Br₃Cl₂LaO₄ in P-1, triclinic | r2SCAN+rVV10 | net magnetic moment μ: 0.00 Bohr magnetons per atom
Ag₄BaTe₃ in P4/mmm, tetragonal | r2SCAN+rVV10 | frequency of the lowest-lying optical mode: 20 cm^-1 | highest zone-centre vibrational frequency including the LO shift: 145 cm^-1 | vibrational frequency of barium moving in phase with its own copies: 66 cm^-1
Ca₃O₆W in R3, rhombohedral | DFT-PBEsol | mean atomic volume: 13.2 Å^3/atom; vs measured: Ca3O6W (P21/c): volume = 12.91 Å³/atom (diffraction)
Al₃Ga₂OsTh₃ in P-62m, hexagonal | DFT-r2SCAN | E_form: -0.64 eV atom⁻¹
BaBiK in P6₃/mmc, hexagonal | r2SCAN+rVV10 | shear modulus μ: 13.8 GPa | Young modulus: 34.5 GPa
Ba4Ti3SnO12 in P63mc | DFT-HSE06 | calculated minimum direct band gap: 3.92 eV | calculated Eg^SOC: 3.92 eV
Cl₄Dy₂MgO₂ in R-3m, rhombohedral | r2SCAN+rVV10 | density: 4.77 g/cm^3 | decomposition energy (negative if stable): 13 meV per atom
Eu2MgSi2O7 in P-421m | r2SCAN, at 300 K with vibrations | phonon-corrected volume V at 300 K from the r2SCAN meta-GGA: 13.90 Å^3/atom; vs measured: volume = 13.84 Å³/atom (293 K, diffraction)
CuGeSr in P-6m2, hexagonal | r2SCAN, from the optical spectrum | Drude plasma frequency: 4.77 eV
Pt2InAl in I4/mcm, wavelength: 633, thickness: 10 | DFT-PBE | metric chroma (C*): 3 | flat-surface absorptance averaged over the solar spectrum: 32 % | daylight transmission through a film of thickness 10 nm: 27 % | width of the spectral range with hyperbolic behavior: 0.00 eV
CaN₂Th in R-3m, rhombohedral | a calculation of effective masses (r2SCAN on HSE06's structure, without spin-orbit coupling) | minimum eigenvalue of the hole effective-mass tensor: 1.44 m_0 | effective hole mass mh* along the direction of largest mass: 14.07 m_0 | splitting between the top two valence bands at the VBM: 0.29 eV | closest approach in energy of the next band to the lowest conduction band in the vicinity of the CBM: 2.56 eV | minimum energy spacing between the highest and second-highest valence bands near the band edge: 0.00 eV | mean m* of the heavier charge carrier (r²SCAN): 2.05 m_0
LiNiO2 in P21/c | r2SCAN+U | calculated minimum direct band gap: 1.09 eV; vs measured: LiNiO2 (R-3m): band gap = 0.4 eV (powder)
Be₃FeNi in Cmcm, orthorhombic, NSP calculation | DFT-r2SCAN | mean atomic volume: 8.5 Å^3/atom
Ba2O in Ibam | DFT-HSE06 | mean atomic volume: 50.2 Å^3/atom
CdIn₂Pt₃ in P6/mmm, hexagonal | DFT-r2SCAN | electron-phonon resistivity at 300 K along the direction of highest conductivity: 5.12 micro-ohm cm | maximum-to-minimum directional resistivity ratio: 4.34 | Ziman resistivity ρe-ph at T = 77 K (r²SCAN): 2.16 micro-ohm cm | phonon-limited temperature coefficient of resistivity α (r2SCAN, 300 K): 0.35 % per K | τ_Drude (300 K, r2SCAN): 14.1 fs | intraband plasma energy at the r2SCAN level: 5.74 eV
Ga₄MgN₄ in R-3m, rhombohedral | DFT-r2SCAN | conduction-band effective mass: 0.19 m_0
cotunnite (Cl₂Pb) in Pnma, orthorhombic | r2SCAN+rVV10 | frequency of the lowest-lying optical mode: 26 cm^-1 | highest phonon frequency: 226 cm^-1
Ag₂SbTe₄Tl₃ in C2/m, monoclinic | DFT-r2SCAN | electronic contribution to the dielectric constant: 18.53
N₄SrZr₃ in R-3m, rhombohedral | DFT-PBEsol | thermal pressure coefficient at 300 K (PBEsol): 4.65 MPa/K
C₂Na₂Pt in P-3m1, trigonal | DFT-r2SCAN | electronic contribution to the dielectric constant: 9.45
Au₃K₃P₂ in R-3m, rhombohedral | r2SCAN+rVV10 | mean atomic volume: 25.9 Å^3/atom
LiMgAgSn in F-43m | DFT-PBEsol | net magnetic moment μ: 0.00 Bohr magnetons per atom
GaSnSr₂ in Amm2, orthorhombic, wavelength: 633, thickness: 10 | DFT-r2SCAN | metric chroma (C*): 2 | flat-surface absorptance averaged over the solar spectrum: 56 % | visible light transmission (VLT) at 10 nm film thickness: 28 % | width of the spectral range with hyperbolic behavior: 0.36 eV | absolute reflectance anisotropy between polarizations at 633 nm: 26 points
Be₂F₅Li in C222₁, orthorhombic | r2SCAN+rVV10 | mean atomic volume: 10.9 Å^3/atom